Calculated properties

Task: estimate the DFT (PBEsol) result for the (010) face of MgCdZn$_{2}$O$_{4}$ (magnesium cadmium zinc oxide) (Amm2) (7.9 Å slab).
Answer: valence band maximum below the vacuum level 5.61 eV

Q: What does RPBE give for the (100) face of silica (SiO$_{2}$) (Pna2$_{1}$) (10.2 Å slab)?
A: The valence band maximum below the vacuum level is 6.78 eV.
Experimentally, SiO2 (amorphous) has an ionisation energy of 9.4 eV.

Task: estimate the r2SCAN meta-GGA result for an atomically thin sheet of hafnium diselenide (HfSe$_{2}$) (P6$_{3}$/mmc) (thickness of 4 layers) (remark: doubtful: the cell may not be fully relaxed).
Answer: valence band maximum below the vacuum level 5.98 eV

Task: estimate the DFT-LDA result for a sheet of SnPtS2Se2 (Pm) (1 layer) (remark: doubtful).
Answer: valence band maximum below the vacuum level 6.02 eV

Q: What does DFT (PBE) give for the (110) face of Na$_{2}$HgO$_{2}$ (sodium mercury oxide) (I4/mmm) (7.4 Å slab)?
A: The valence band maximum below the vacuum level is 4.78 eV.

Q: What does DFT (PBEsol) give for a (11$\bar{2}$0)-oriented Mg$_{3}$HgSTe$_{3}$ surface (P3m1) (11.1 Å slab)?
A: The valence band maximum below the vacuum level is 5.35 eV.

Task: estimate the DFT (PBE) result for a (100)-oriented In$_{4}$AlP$_{2}$As$_{3}$ surface (C2) (9.4 Å slab).
Answer: valence band maximum below the vacuum level 4.29 eV

Task: estimate the DFT-LDA result for the (100) surface of InAlP2 (P-4m2) (10.0 Å film).
Answer: valence band maximum below the vacuum level 5.45 eV

Task: estimate the PBE0 result for the (100) surface of Y2ScInN4 (I4/mmm) (7.2 Å film).
Answer: valence band maximum below the vacuum level 4.32 eV

Q: What does r2SCAN+D3(BJ) give for an atomically thin sheet of InGaSe$_{2}$ (indium gallium selenide) (P$\bar{3}$m1) (thickness of 3 layers) (remark: doubtful)?
A: The valence band maximum below the vacuum level is 5.83 eV.

Task: estimate the DFT (PBEsol) result for the (11-20) surface of GaAl4As3Sb2 (R3m) (6.2 Å film).
Answer: valence band maximum below the vacuum level 5.09 eV

Task: estimate the LAK result for the (0001) face of lutetium oxyfluoride (LuOF) (R$\bar{3}$m) (18.6 Å slab).
Answer: valence band maximum below the vacuum level 6.86 eV

Task: estimate the HSE06@PBE result for an atomically thin sheet of WMoSe$_{3}$Te (Pmc2$_{1}$) (number of layers: 1) (remark: doubtful).
Answer: valence band maximum below the vacuum level 5.38 eV

Q: What does r2SCAN meta-GGA give for a (11$\bar{2}$0)-oriented InAlPAs surface (R3m) (10.3 Å slab)?
A: The valence band maximum below the vacuum level is 5.41 eV.

Q: What does HSE06 hybrid DFT give for an atomically thin sheet of MgGeBr$_{6}$ (R3) (number of layers: 1)?
A: The valence band maximum below the vacuum level is 7.94 eV.

Q: What does RPBE give for a (10$\bar{1}$0)-oriented 2H-silicon carbide surface (5.3 Å film with H-terminated surfaces)?
A: The valence band maximum below the vacuum level is 5.00 eV.

Task: estimate the DFT (PBE) result for the (11-20) surface of ZnSiN2 (R3m) (4.6 Å film).
Answer: valence band maximum below the vacuum level 5.55 eV

Task: estimate the DFT-LDA result for an atomically thin sheet of Ga$_{2}$SeS (remark: doubtful).
Answer: valence band maximum below the vacuum level 6.10 eV

Q: What does DFT (PBE) give for a germanium substitutional on boron in a sheet of boron antimonide (BSb) (site fraction 1/16)?
A: The valence band maximum below the vacuum level is 4.64 eV.

Task: estimate the PBE0 result for the (100) face of In$_{3}$Ga$_{2}$As$_{5}$ (indium gallium arsenide) (Imm2) (8.4 Å slab).
Answer: valence band maximum below the vacuum level 5.67 eV

Q: What does vdW-DF-cx give for the (11$\bar{2}$0) face of MgCdZn$_{2}$S$_{4}$ (magnesium cadmium zinc sulfide) (R3m) (5.9 Å slab)?
A: The valence band maximum below the vacuum level is 5.92 eV.

Task: estimate the DFT-LDA result for the (010) face of titanium orthosilicate (TiSiO$_{4}$) (Cmmm) (9.4 Å slab).
Answer: valence band maximum below the vacuum level 7.65 eV

Q: What does DFT (PBEsol) give for a (11$\bar{2}$0)-oriented Ca$_{2}$Cl$_{3}$Br surface (P$\bar{6}$m2) (11.8 Å slab)?
A: The valence band maximum below the vacuum level is 6.29 eV.

Task: estimate the r2SCAN+D3(BJ) result for an atomically thin sheet of antimony telluride (Sb$_{2}$Te$_{3}$) (Pnma) (thickness of 2 layers).
Answer: valence band maximum below the vacuum level 4.70 eV

Q: What does PBE+D3(BJ) give for a sheet of γ-GaSe (R3m) (3 layers) (remark: doubtful)?
A: The valence band maximum below the vacuum level is 5.30 eV.
In the lab, GaSe (P-6m2) shows an ionisation energy of 5.4 eV (ultraviolet photoemission in ultrahigh vacuum).

Task: estimate the r2SCAN+D3(BJ) result for an atomically thin sheet of tetradymite-type Sb$_{2}$SeTe$_{2}$ (number of layers: 1).
Answer: valence band maximum below the vacuum level 5.02 eV

Task: estimate the DFT-LDA result for the (100) surface of In3Ga2PAs4 (Imm2) (8.4 Å film).
Answer: valence band maximum below the vacuum level 5.01 eV

Q: What does r2SCAN+rVV10 give for the (111) face of cuprite (cuprous oxide) (12.5 Å slab)?
A: The valence band maximum below the vacuum level is 4.92 eV.
Experiment gives it an ionisation energy of 5.78 eV ((111) face, 90 K, 6 eV laser photoemission).

Task: estimate the r2SCAN+D3(BJ) result for a (100)-oriented BaCdPF surface (P4/nmm) (13.1 Å slab).
Answer: valence band maximum below the vacuum level 3.69 eV

Task: estimate the SCAN result for a (11-20) film of InN (about 7 Å thick, with Ga for the outermost In).
Answer: valence band maximum below the vacuum level 5.93 eV

Q: What does DFT-LDA give for the (11-20) surface of TlInS2-III (P63/mmc) (9.6 Å film)?
A: The valence band maximum below the vacuum level is 4.79 eV.

Q: What does DFT (PBEsol) give for the (001) surface of Ge (Cmcm) (19.8 Å film, hydrogen-capped)?
A: The valence band maximum below the vacuum level is 4.17 eV.